Computed values

With DFT (r2SCAN), we obtain for Ca3SiO5 [P63mc] a shear modulus G of 55.9 GPa, an elastic modulus of 142 GPa, a Poisson's ratio of 0.27, a D_calc of 3.10 g/cm3, a bulk modulus −V(∂P/∂V) of 102 GPa and a universal anisotropy index A^U of 0.18. When Ca3SiO5 (phase not stated) is measured, the Young's modulus is 135 GPa and the density is 3.13 g/cm³.
Calculations on cubic ScHfPtZn [F-43m] with DFT (r2SCAN) yield a shear modulus G of 42.2 GPa, an elastic modulus of 115 GPa, a Poisson's ratio of 0.36, a D_calc of 11.1 g/cm3, a bulk modulus −V(∂P/∂V) of 136 GPa and a universal anisotropy index A^U of 0.55.
Calculations on RaNiIO6 [P312] with DFT (r2SCAN) yield a shear modulus G of 40.2 GPa, an elastic modulus of 106 GPa, a Poisson's ratio of 0.31, a D_calc of 6.17 g/cm3, a bulk modulus −V(∂P/∂V) of 92.5 GPa and a universal anisotropy index A^U of 1.0.
With DFT (r2SCAN), we obtain for monoclinic AgMg(SO4)2 [P2_1/c] a shear modulus G of 35.4 GPa, an elastic modulus of 89.2 GPa, a Poisson's ratio of 0.26, a D_calc of 3.59 g/cm3, a bulk modulus −V(∂P/∂V) of 57.5 GPa and a universal anisotropy index A^U of 0.62.
Calculations on C8H11N4NaO8 [P-1] with r²SCAN+rVV10 yield a shear modulus G of 8.8 GPa, an elastic modulus of 23.5 GPa, a Poisson's ratio of 0.34, a D_calc of 1.81 g/cm3, a bulk modulus −V(∂P/∂V) of 22.8 GPa and a universal anisotropy index A^U of 4.8.
Calculations on orthorhombic Cu3Au3Al2 [Pmmm] with DFT (r2SCAN) yield a shear modulus G of 31.2 GPa, an elastic modulus of 87.7 GPa, a Poisson's ratio of 0.40, a D_calc of 12 g/cm3, a bulk modulus −V(∂P/∂V) of 152 GPa and a universal anisotropy index A^U of 9.3.
With DFT (r2SCAN), we obtain for orthorhombic Ti2ZnGa3 [Cmmm] a shear modulus G of 79.2 GPa, an elastic modulus of 195 GPa, a Poisson's ratio of 0.23, a D_calc of 6.76 g/cm3, a bulk modulus −V(∂P/∂V) of 119 GPa and a universal anisotropy index A^U of 0.16.
Calculations on fluorite-type PtSn2 [Fm-3m] with DFT (r2SCAN) yield a shear modulus G of 28.5 GPa, an elastic modulus of 78.5 GPa, a Poisson's ratio of 0.38, a D_calc of 10.6 g/cm3, a bulk modulus −V(∂P/∂V) of 106 GPa and a universal anisotropy index A^U of 0.07.
Calculations on hexagonal Pr3TiSb5 [P6_3/mcm] with r²SCAN+rVV10 yield a shear modulus G of 36.6 GPa, an elastic modulus of 93.2 GPa, a Poisson's ratio of 0.27, a D_calc of 7.38 g/cm3, a bulk modulus −V(∂P/∂V) of 68.7 GPa and a universal anisotropy index A^U of 0.08.
Calculations on trigonal RhCu2Al3 [P-3m1] with DFT (r2SCAN) yield a shear modulus G of 72.9 GPa, an elastic modulus of 190 GPa, a Poisson's ratio of 0.30, a D_calc of 6.60 g/cm3, a bulk modulus −V(∂P/∂V) of 161 GPa and a universal anisotropy index A^U of 1.5.
Calculations on hexagonal SrZrSi3O9 [P-6c2] with DFT (r2SCAN) yield a shear modulus G of 51.5 GPa, an elastic modulus of 134 GPa, a Poisson's ratio of 0.30, a D_calc of 3.52 g/cm3, a bulk modulus −V(∂P/∂V) of 110 GPa and a universal anisotropy index A^U of 0.03.
Calculations on monoclinic SnSe [P2_1/m] with r²SCAN+rVV10 yield a shear modulus G of 18.1 GPa, an elastic modulus of 45.3 GPa, a Poisson's ratio of 0.25, a D_calc of 6.13 g/cm3, a bulk modulus −V(∂P/∂V) of 28.9 GPa and a universal anisotropy index A^U of 2.8. As measured, SnSe (Pnma) has a density of 6.18 g/cm³ (theoretical (fully dense) density). As measured, SnSe (alpha-SnSe, GeS type, orthorhombic Pnma) has a bulk modulus of 31.1 GPa (synchrotron powder XRD in DAC). As measured, SnSe (α, Pnma) has a shear modulus of 16 GPa, a Young's modulus of 39 GPa and a Poisson's ratio of 0.22.
Calculations on monoclinic Sc4Bi2SbSe [P2/m] with r²SCAN+rVV10 yield a shear modulus G of 43.3 GPa, an elastic modulus of 108 GPa, a Poisson's ratio of 0.25, a D_calc of 6.72 g/cm3, a bulk modulus −V(∂P/∂V) of 71.9 GPa and a universal anisotropy index A^U of 0.85.
With DFT (r2SCAN), we obtain for hexagonal NdAuSb [P6_3/mmc] a shear modulus G of 38.2 GPa, an elastic modulus of 98.1 GPa, a Poisson's ratio of 0.28, a D_calc of 9.89 g/cm3, a bulk modulus −V(∂P/∂V) of 72.9 GPa and a universal anisotropy index A^U of 0.35.
Calculations on tetragonal Hf5TiIn4 [P4/mmm] with DFT (r2SCAN) yield a shear modulus G of 53.9 GPa, an elastic modulus of 139 GPa, a Poisson's ratio of 0.28, a D_calc of 11 g/cm3, a bulk modulus −V(∂P/∂V) of 107 GPa and a universal anisotropy index A^U of 1.3.
With DFT (r2SCAN), we obtain for alpha-CaAlF5 a shear modulus G of 40.3 GPa, an elastic modulus of 105 GPa, a Poisson's ratio of 0.30, a D_calc of 2.94 g/cm3, a bulk modulus −V(∂P/∂V) of 84.9 GPa and a universal anisotropy index A^U of 3.9.